Calculated properties

NbTiGe₂ (#38), +1.5% biaxial strain in the (100) plane, other dimensions held by r2SCAN+SOC (remark: doubtful: it includes the strain energy of another functional's geometry) → energy relative to the unstrained cell -3.292 meV/atom
Lu2GaScO6 (P-6m2) by MACE-MPA-0+D3(BJ) (machine-learned potential) → elastic constant C44 98.24 GPa, Poisson's ratio (Hill average) 0.304, longitudinal speed of sound in a polycrystal 5.960 km/s, transverse speed of sound in a polycrystal 3.165 km/s, elastic Debye temperature 454.4 K
SnZrBa₂O₆ (#225), on the lattice of Ba2TiSnO6 by DFT (PBEsol) (remark: doubtful) → hole mass (harmonic mean over directions) 1.127 m_e
GaFeCs₂S₄ (#5), -1.5% biaxial strain in the (001) plane by DFT (LDA) (remark: doubtful) → hole mass (harmonic mean over directions) 2.766 m_e
NiPdGeSi (Pm) by DFT (PBE) → formation energy -0.40 eV per atom
B2 YMg (#221), started as CsCl type by PET-OMat-S (machine-learned potential) → volume 27.4 Å³ per atom; vs experiment: volume = 27.37 Å³/atom (diffraction)
AlGa₂As₃ (#119) by DFT (PBE) → density 4.572 g/cm³, mean distance to the nearest neighbour 2.485 Å, lattice constant a 4.063 Å, lattice constant c 17.22 Å, mean distance from the Ga site to its 4 nearest neighbours 2.490 Å
B6O (R-3m), +1.6% uniaxial strain along [1-100] by DFT (PBEsol) → electron effective mass 0.34 electron masses
ReVSe₂S₂, sheet, -0.5% uniaxial strain in its plane, at right angles to a shortest lattice vector by PW91 (remark: doubtful) → electron affinity 4.23 eV
CdCa₆Sr (#123), -1.6% biaxial strain in the (001) plane by PET-OMat-S (machine-learned potential) (remark: doubtful: it relaxed to a cell whose proportions differ from the given one's by over 8%) → energy relative to the unstrained cell 0.825 meV/atom, mean in-plane stress, positive in tension -0.206 GPa
W₆C₅ (#12), +1% uniaxial strain along [100] by DFT (LDA) → density of states within about 0.4 eV of the Fermi level 0.344 states/eV per atom, energy relative to the unstrained cell 1.748 meV/atom, uniaxial stress, positive in tension 5.286 GPa
CoFeB (#46), -3% biaxial strain in the (001) plane, other dimensions held by DFT (PBE) (remark: doubtful) → energy relative to the unstrained cell 32.85 meV/atom
ZnCdCu₂O₄ (#123) by DFT (PBE) → formation energy -0.68 eV per atom
Mn₂SeSO₈ (#38), +2% biaxial strain in the (001) plane by DFT (r2SCAN) → magnetic moment 0.83 μB per atom
rock-salt CsCl (Fm-3m) by r2SCAN+D3(BJ) (remark: without LO-TO splitting) → highest zone-center phonon 109 cm⁻¹; vs experiment: CsCl (Pm-3m): highest zone-centre phonon = 101 cm⁻¹ (film, far-infrared transmission)
NiLi₂O₂ (#71) by DFT (r2SCAN) → elastic Debye temperature 620.1 K
NbCrO₄ (#65) by DFT (r2SCAN) → magnetic moment 0.50 μB per atom
La2FeCoSi2 (P-4m2), -0.75% biaxial strain in the (001) plane by DFT (PBEsol) → lattice constant a 3.954 Å, lattice constant c 7.279 Å, density 6.548 g/cm³, mean distance to the nearest neighbour 2.530 Å, shortest distance from Fe to its first shell of neighbours 2.286 Å, longest distance from Fe to its first shell of neighbours 2.286 Å
Ge₂Si₃ (#160), +2.4% biaxial strain in the (0001) plane by DFT (PBE) → energy relative to the unstrained cell 14.04 meV/atom, mean in-plane stress, positive in tension 4.114 GPa
Pb₂SeTe (#99) by GFN1-xTB (tight binding) (remark: without LO-TO splitting) → highest zone-center phonon 150 cm⁻¹
CsCl-type AlCo, at 10 GPa by revTPSS (remark: doubtful) → mean Fermi velocity 3.115 10⁵ m/s
AlGa₂Sc₃N₆ (#8), +0.8% biaxial strain in the (100) plane by DFT (PBE) → electron effective mass 0.32 electron masses
Cu₄TlS₃ (#123) by WC → density of states within about 0.2 eV of the Fermi level 0.460 states/eV per atom
MnFe2Si (Fm-3m) by DFT (PBE) → volume 11.0 Å³ per atom; vs experiment: volume = 10.92 Å³/atom (diffraction)